Simulation summary

PET-OMat-S (machine-learned potential) predicts that tetragonal HgMgSe2 [P4/mmm] has a volume of 23.0 Å³/atom.
DFT (r2SCAN) gives monoclinic AgSrO2 [C2/m] (+2.4% uniaxial deformation along [001]) a total energy per atom referenced to zero strain of 2.414 meV per atom and a uniaxial stress σ (positive in tension) of 2.090 GPa.
r2SCAN+SOC predicts that orthorhombic NbWC2 [Pmm2] (keeping the WMoC2 lattice) has an electronic density of states near the Fermi level (within about 0.2 eV) of 0.555 states/eV per atom and an average electron speed at the Fermi level of 3.963 10⁵ m/s.
N12 predicts that orthorhombic Ta2BaO6 [Pbam] (remark: doubtful) has a hole effective mass (harmonic mean over directions) of 1.944 m_0.
DFT (r2SCAN) predicts that Ca2MgTeS2 [C2/c] has a hole effective mass (harmonic mean over directions) of 0.519 m_0 and a highest Γ-point phonon frequency of the simulation cell of 311.0 1/cm.
DFT (r2SCAN) gives CaCl2 [Pbcn] a polycrystalline shear wave velocity of 2.305 km s⁻¹ and a Θ_D (elastic) of 254.2 K.
hybrid DFT (HSE06) predicts that tetragonal Mg2RbCsAs2 [P4mm] has a calculated energy band gap of 1.79 eV.
DFT (r2SCAN) gives tetragonal CrTiN [P4/nmm] a ΔH_f of -1.18 eV/atom.
DFT (r2SCAN) gives triclinic Cd2Mg4TeSe5 [P1] (-2% uniaxial deformation along [001]) (remark: without LO-TO splitting) an ω_max(Γ) of 298 1/cm.
HSEsol+SOC predicts that orthorhombic Ir4Nb3TaLa2 [C222] has a volume of 20.6 Å³/atom.
SevenNet-0 (machine-learned potential) predicts that Pd2InGa [Fm-3m] has a volume of 16.7 Å³/atom.
DD-r2SCANH+SOC predicts that BaSnF6 [Fm-3m] (+1.6% biaxial strain in the (001) plane, other dimensions held) has a calculated lowest direct band-gap energy E_dir of 12.78 eV.
GW (G₀W₀@r2SCAN) predicts that Rh2O3(II)-type Ga2O3 (-1% uniaxial deformation along [001]) has a calculated lowest direct band-gap energy E_dir of 4.873 eV. Experimentally, unstrained Ga2O3 (β, C2/m) has a smallest direct gap of 4.9 eV (ARPES).
PET-OMAD-S (machine-learned potential) predicts that rhombohedral Sn6GeSi3 [R3m] has an arithmetic mean of the Voigt and Reuss shear moduli of 18.95 GPa, a Young's modulus (Voigt–Reuss–Hill average) of 50.54 GPa, a C11 of 79.10 GPa, a C12 of 34.94 GPa, a C13 of 33.02 GPa and a C33 of 96.11 GPa.
rVV10 gives monoclinic LiSO3F [C2/m] (biaxial ε_∥ = +1.5%, (001) plane) a min. optical phonon freq. at Γ (imag. as negative) of 21.44 1/cm.
MN15 predicts that tetragonal ScBaSiF [P4/nmm] has a calculated lowest direct band-gap energy E_dir of 2.797 eV.
DFT (LDA) gives cubic InCuAgMg [F-43m] an electronic density of states near the Fermi level (within about 0.2 eV) of 0.200 states/eV per atom and an average electron speed at the Fermi level of 13.82 10⁵ m/s.
DFT (r2SCAN) gives Ba2BiTaO6 [R-3] (at 5 GPa) an a-axis lattice constant of 6.035 Å, a c-axis length of 14.50 Å, a density of 8.283 g/cm³, a mean NN distance of 2.155 Å, a minimum distance from Ta to its nearest neighbors of 1.982 Å and a distance from Ta to its farthest first-shell neighbor of 1.982 Å.
DFT (r2SCAN) gives Ga2AlP3 [I-4m2] (at 4.5 GPa) a volume change of -4.466 %.
hybrid DFT (HSE06) gives orthorhombic In4LaCa [Imm2] (remark: without LO-TO splitting) an ω_max(Γ) of 164 1/cm.
DFT-PBEsol predicts that tetragonal Li4OBr2 [I4/mmm] (+2.25% uniaxial deformation along [110], cell otherwise fixed) has a total energy per atom referenced to zero strain of 1.742 meV per atom and a uniaxial stress σ (positive in tension) of 1.646 GPa.
r2SCAN+D3(BJ) gives CdO [Fm-3m] (-1.6% uniaxial strain along [001]) a volume of 12.8 Å³/atom. As measured, unstrained CdO (Fm-3m) has a volume of 12.94 Å³/atom (diffraction).
LAK predicts that Mg8In [I4/mmm] (remark: doubtful: it includes the strain energy of another functional's geometry) has a ΔH_f of -0.02 eV/atom.
r2SCAN+SOC gives rhombohedral Si5CGe4 [R3m] (-2% uniaxial deformation along [0001]) an electronic density of states near the Fermi level (within about 0.2 eV) of 0.050 states/eV per atom.
DFT (r2SCAN) predicts that tetragonal Lu2Pd2PBiO2 [P4mm] (keeping the La2Pd2PBiO2 lattice) has a min. optical phonon freq. at Γ (imag. as negative) of 18.56 1/cm.
DFT (r2SCAN) predicts that rhombohedral WTa4 [R-3m] has an a-axis lattice constant of 4.626 Å, a c-axis length of 14.20 Å, a density of 17.18 g/cm³ and a mean NN distance of 2.790 Å.
DFT (r2SCAN) gives Hf5Si [R32] a min. optical phonon freq. at Γ (imag. as negative) of 47.31 1/cm.
EAM (force field) gives monoclinic CuFe3Co [P2/m] a Θ_D (elastic) of 306.3 K.
DFT (LDA) predicts that NiSn2 [Fm-3m] (remark: doubtful: the k-mesh, or the interpolation on it, may be too coarse) has an electronic density of states near the Fermi level (within about 0.4 eV) of 0.432 states/eV per atom.
r2SCAN-L predicts that monoclinic Al2Cu3Ag2 [C2/m] (-3% uniaxial deformation along [001], cell otherwise fixed) has an electronic density of states near the Fermi level (within about 0.2 eV) of 0.263 states/eV per atom.
rVV10 predicts that trigonal TiAs2O6Br2 [P-3] has a volume of 17.1 Å³/atom.
DFT (r2SCAN) gives orthorhombic AlMo2 [Cmcm] a volume of 15.4 Å³/atom.